Computed values

ordered Al<sub>0.25</sub>Ga<sub>0.75</sub>N (I-42m, tetragonal) by hybrid DFT (HSE06) => calculated E<sub>g</sub>^dir 3.620 eV; vs expt.: Al0.25Ga0.75N (alloy, P63mc): band gap 3.95 eV (film, 106 nm, 300 K, spectroscopic ellipsometry)